Simulation summary

| Crystal | Symmetry | System | Functional | Remark | Result | experiment |
|---|---|---|---|---|---|---|
| B1 strontium selenide | - | - | hybrid DFT (HSE06) | - | computed Eg 3.06 eV | optical gap 3.73 eV (NaCl type, 300 K, absorption edge) |
| LiCaGe | Pnma, No. 62 | - | DFT (r2SCAN) | - | computed Eg 0.00 eV | - |
| LaPaN2Se | P4mm, No. 99 | - | DFT (r2SCAN) | - | mass density 7.17 g/cm3; energy above the lowest-energy combination of other phases 17 meV/atom; cohesive energy Ec 6.53 eV per atom | - |
| sodium aluminium diphosphate (NaAlP2O7) | P2_1/c, No. 14 | - | DFT (r2SCAN) | - | electronic contribution to the dielectric constant 2.45 | - |
| LaRhSi3 | I4mm, No. 107 | - | linear response in PBEsol | - | dimensionless e-ph coupling constant 0.45 | electron–phonon coupling constant 0.5 (BaNiSn3 type, by McMillan's formula) |
| RbSO3Br | P-3m1, No. 164 | - | DFT (r2SCAN) | - | net magnetic moment μ 0.00 μ_B/atom | - |
| CsAgO2 | Cmcm, No. 63 | - | DFT (r2SCAN) | - | electron DOS mass 7.81 m_e; lightest principal electron mass 0.85 m_e; energy separation to the next conduction band at the CBM 0.04 eV; hole DOS mass 7.17 m_e; smallest principal effective mass of holes 1.30 m_e; mh* along the heaviest direction 8.82 m_e | - |
| ThCl2 | P-3m1 | - | DFT (r2SCAN) | - | spectral width of the transparent region above the lowest plasmon frequency 0.00 eV; width of the energy window where the principal components of Re ε differ in sign 1.44 eV; C* (CIE L*C*h) 40; CIELAB lightness 70; CIELAB red–green component 8; CIELAB b* 39 | - |
| TiHO | Pmmn, No. 59 | - | r2SCAN, from the optical spectrum | - | ħω_p (Drude) 4.57 eV | - |
| Ga2SbP | I-42d, No. 122 | temperature: 300 | PET-MAD, anharmonic (SCPH), static frequency at 300 K, on a structure that the potential relaxed and DFT didn't | - | static ω(Γ) of the lowest optical branch at T = 300 K (SCPH, MLIP) 74 cm^-1 | - |
| Ba2PbSb2 | Immm, No. 71 | - | r2SCAN+rVV10, from the optical spectrum | - | ħω_p (Drude) 3.06 eV | - |
| In2Te2BrCl | Pm | - | optB86b-vdW | - | formation energy from the elements -0.61 eV per atom | - |
| LuAu | Cmcm, No. 63 | - | DFT-PBEsol | - | electron-phonon resistivity at 300 K 23.2 micro-ohm cm | - |
| LiBi2SbO6 | P2_1/c, No. 14 | - | r2SCAN, of the electrons alone, at long wavelengths | - | refractive index n 2.320; refractive index anisotropy (Δn) 0.053 | - |
| LuCoNi3P2 | Pmn21 | wavelength: 633, thickness: 10 | DFT-PBEsol | - | CIELAB b* 9; C* (CIE L*C*h) 9; flat-surface absorptance averaged over the solar spectrum 42 %; visible light transmittance of a film 10 nm thick 32 %; width of the energy window where the principal components of Re ε differ in sign 0.00 eV; absolute reflectance anisotropy between polarizations at 633 nm 10 points | - |
| TiMoB4 | Immm, No. 71 | - | DFT (r2SCAN) | - | mass density 6.04 g/cm3; energy above the lowest-energy combination of other phases 42 meV/atom; cohesive energy Ec 6.57 eV per atom; DOS at EF 0.30 per eV per atom | - |
| Ta2PdS6 | C2/m, No. 12 | - | optB86b-vdW | - | net magnetic moment μ 0.00 μ_B/atom | - |
| Y2BeO4 | Pnma, No. 62 | - | DFT (r2SCAN) | - | net magnetic moment μ 0.00 μ_B/atom | - |
| β-tellurium trioxide | - | - | DFT (r2SCAN) | - | electron DOS mass 0.54 m_e; lightest principal electron mass 0.45 m_e; m*e along the heaviest axis 0.63 m_e; hole DOS mass 9.90 m_e; smallest principal effective mass of holes 2.71 m_e; mh* along the heaviest direction 4.04 m_e | - |
| Cs2MgHfO4 | I-4, No. 82 | - | DFT (r2SCAN) | - | static dielectric constant 10.8 | - |
| Sn2Sb2Te5 | P-3m1, No. 164 | - | optB86b-vdW | - | mass density 6.38 g/cm3; energy above the lowest-energy combination of other phases 2 meV/atom | - |
| SrPt | P6_3/mmc, No. 194 | - | DFT-PBEsol | - | electron-phonon resistivity at 300 K along the direction of highest conductivity 12.09 micro-ohm cm; electrical resistivity anisotropy ratio (max/min) 2.79; resistivity of a square wire of width 8 nm at 300 K 22.5 micro-ohm cm | - |
| CsKAu | C2/m, No. 12 | - | DFT (r2SCAN) | - | mass density 3.80 g/cm3; cohesive energy Ec 1.89 eV per atom | - |
| Na3Ge3AsP2 | P3m1, No. 156 | - | DFT (r2SCAN) | - | volume 22.5 Å3/atom | - |
| alpha-ZrNCl | Pmmn | - | DFT (r2SCAN) | - | electronic contribution to the dielectric constant 4.91 | ZrNCl (R-3m): electronic permittivity 5 (in the basal plane, optical reflectivity) |
| LiCuS | Cmcm, No. 63 | - | r2SCAN+rVV10 | - | volume 15.2 Å3/atom | - |
| Pa5SiSb3 | P63/mcm | - | r2SCAN+rVV10 | the magnetic order is undecided | net magnetic moment μ 0.15 μ_B/atom | - |
| InGaO3 | R3c, No. 161 | - | DFT (r2SCAN) | - | CBM effective mass 0.22 m_e | - |
| HgMo6S8 Chevrel phase | - | - | DFT (r2SCAN) | - | volume 18.7 Å3/atom | - |
| SrBiI | P2_1/m, No. 11 | - | r2SCAN+rVV10 | - | mass density 6.65 g/cm3; cohesive energy Ec 3.35 eV per atom; DOS at EF 0.063 per eV per atom | - |
| LiCuCl2 | R-3m, No. 166 | - | DFT (r2SCAN) | - | mass density 2.82 g/cm3; energy above the lowest-energy combination of other phases 68 meV/atom; cohesive energy Ec 3.29 eV per atom | - |
| HfSnS3 | Cmc2_1, No. 36 | - | r2SCAN+rVV10 | - | mh* along the heaviest direction 0.93 m_e; vertical energy spacing from the valence band edge to the next band below 0.59 eV; smallest splitting between the lowest and next conduction bands near the conduction band minimum 0.00 eV; minimum VB1–VB2 splitting over states near the VBM 0.09 eV; magnitude of the exchange splitting of the conduction band edge 0.00 eV; energy separation between the VBM and the opposite-spin valence band edge 0.00 eV | - |